First-principles data

DFT-PBE run on orthorhombic ordered NiGe0.5Si0.5 (space group Pmn21, no. 31) finished: density of states N(E) averaged over approximately E_F ± 0.2 eV = 0.278 states/eV per atom
DFT (LDA) run on trigonal ordered AlTe0.25Se0.5S0.25 (space group P3m1, no. 156), Ge replacing Al (Ge(Al)) (site 4 of 4), +0.75% biaxial strain in the (0001) plane (indexed on the ordered cell), 1 in 16 (remark: doubtful: the moment doesn't fit the electron count, so bands are partly filled on this k-mesh) finished: total spin magnetic moment of the cell = 0.723 μB, largest local spin magnetic moment μ_spin = 0.183 μB
DFT-PBE run on Sn8AuPd, (010) slab, film thickness ~12 Å, plane indexed on the ordered lattice, Ge replacing the outermost Sn atoms finished: work function = 4.33 eV
DFT (r2SCAN) run on MnBi2Se4 (space group P-1) (remark: not the ground state) finished: largest local spin magnetic moment μ_spin = 4.324 μB; vs experimental value: MnBi2Se4 (C2/m): ordered moment 3.45 μB (single crystal, for Mn, 4.2 K, single-crystal neutron diffraction)
DFT (LDA) run on orthorhombic ordered Ga0.5Al0.5N(100) slab (space group Pmn21, no. 31), d_slab = 6.3 Å finished: conduction band minimum below the vacuum level = 3.84 eV
DFT (r2SCAN) run on trigonal NiCoCs2Cl6 (space group P-3m1, no. 164) finished: volume per atom = 27.0 A^3/atom
DFT-PBEsol run on A15 CoV3 finished: density of states N(E) averaged over approximately E_F ± 0.4 eV = 0.968 states/eV per atom
DFT-PBEsol run on orthorhombic AlRu3 (space group Immm, no. 71) finished: density of states N(E) averaged over approximately E_F ± 0.2 eV = 0.910 states/eV per atom, average band velocity magnitude at E_F = 3.220 10⁵ m/s
DFT (r2SCAN) run on trigonal Al2GaAs3(11-20) slab (space group P3m1, no. 156), d_slab = 8.0 Å finished: conduction band minimum below the vacuum level = 4.07 eV
PBE+D3(BJ) run on monoclinic ordered Zr0.5Ti0.5Se2 (space group P2/m, no. 10), neutral Zr interstitial (Zr(i)), +2.4% biaxial (100) strain, 24-atom supercell, elemental reference states finished: defect formation enthalpy ΔH_f = -2.07 eV
DFT (r2SCAN) run on cubic ordered Zn0.75Cd0.25S (space group P-43m, no. 215) (remark: doubtful: it includes the strain energy of another functional's geometry) finished: E_mix (ref. CdS and ZnS, both F-43m) = 17.36 meV atom⁻¹
HSE06@PBE run on cubic ZnCaRbCsBr6 (space group F-43m, no. 216) finished: computed electronic band gap = 3.70 eV
DFT-PBEsol run on monoclinic SiGe2N4(010) slab (space group P21/m, no. 11), d_slab = 4.5 Å finished: ionization potential = 6.05 eV
SCAN run on B1 potassium iodide (remark: doubtful: it includes the strain energy of another functional's geometry) finished: ΔH_f = -1.81 eV atom⁻¹; vs experimental value: formation enthalpy -327.9 kJ/mol (compiled standard enthalpy)
PBE+D3(BJ) run on Ga6Te3SeS2, nanosheet (remark: doubtful) finished: conduction band minimum below the vacuum level = 4.51 eV
DFT-PBEsol run on W2MoSi6 (space group C222), (001) surface, 19.8 Å film finished: work function = 4.35 eV